Calculated properties

When YInI (space group P-3m1) is calculated with vdW-DF2, the average volume per atom is 36.2 Å^3/atom.

When hafnon (HfSiO4) ((001) in-plane biaxial strain of -1%) is calculated with HSE, the average volume per atom is 10.5 Å^3/atom. In experiments on unstrained HfSiO4 (I41/amd), the volume is 10.73 Å³/atom (diffraction).

We ran HSE06+D3 on CHN5O3 (space group Cc) and found that its average volume per atom is 11.3 Å^3/atom. Measurements on it find a volume of 11.22 Å³/atom (173 K, diffraction).

When GeCu2O4 (space group C2/c) is calculated with r²SCAN, the average volume per atom is 10.8 Å^3/atom.

We ran MACE-MPA-0+D3(BJ) (machine-learned potential) on LaFCl2 (space group R3m) and found that its average volume per atom is 23.2 Å^3/atom.

We ran GGA-PBEsol on Pt7Ni (space group Fm-3m) (under uniaxial strain of -3% in the [111] direction) and found that its average volume per atom is 14.4 Å^3/atom.

When SrTiPb2O6 (space group F-43m) is calculated with GGA-PBEsol, the average volume per atom is 13.4 Å^3/atom.

When La2SnBr2 (space group R-3m) ((0001) in-plane biaxial strain of -1%) is calculated with rVV10, the average volume per atom is 35.7 Å^3/atom.

When Ba2SrWO6 (space group C2/m) ((010) in-plane biaxial strain of +0.75%) is calculated with DFT-LDA, the average volume per atom is 15.4 Å^3/atom.

We ran r2SCAN+rVV10 on C4N5Se3 (space group P-1) (-2% biaxial strain in the (001) plane) and found that its average volume per atom is 14.0 Å^3/atom.

When C4H3N3 (space group Pc) is calculated with HSE06+D3(BJ), the average volume per atom is 10.9 Å^3/atom. In experiments on it, the volume is 10.74 Å³/atom (158 K, diffraction).

We ran r²SCAN on MoNi4Cu (space group I422) and found that its average volume per atom is 12.4 Å^3/atom.